Ba2TiSnO6 (No. 25), biaxial ε_∥ = -1%, (001) plane
functional: DFT-PBE
remark: without LO-TO splitting
top zone-centre optical mode: 690 cm-1

BiNbSe4 (No. 10), biaxial ε_∥ = +3%, (100) plane
functional: PBE+D3(BJ)
density of states within about 0.2 eV of the Fermi energy: 0.216 states/eV per atom
strain energy E_s: 14.86 meV/atom
mean in-plane stress σ_∥ (positive = tensile): 3.143 GPa

Sr2TiSnO6 (No. 87)
functional: DFT-PBE
electron band mass: 0.58 m₀

Ga4TeSe3 (No. 156), shear strain of +2.25% between the [1-100] and [0001] directions
functional: PBE+D3(BJ)
hole effective mass (harmonic mean over directions): 0.150 m₀
strain energy E_s: 0.410 meV/atom
shearing stress (τ): 0.227 GPa

TaNbO5 (No. 26), biaxial ε_∥ = -2.25%, (001) plane
functional: PET-OMAD-S (machine-learned potential)
atomic volume: 16.7 A^3/atom

CaHfNi2C2 (P-4m2)
functional: DFT (LDA)
formation energy from the elements: -0.32 eV/atom

LaYSc2O6 (No. 6), under 4.5 GPa
functional: DFT-PBE
longest center-to-vertex distance in the Sc coordination polyhedron: 2.381 Å
ΔV/V: -4.134 %

4H-silicon carbide (No. 186), P63mc starting geometry (form 2)
functional: DFT-PBE
atomic volume: 10.5 A^3/atom
lab value: SiC (24-layer polytype, R3m): volume = 10.37 Å³/atom (diffraction)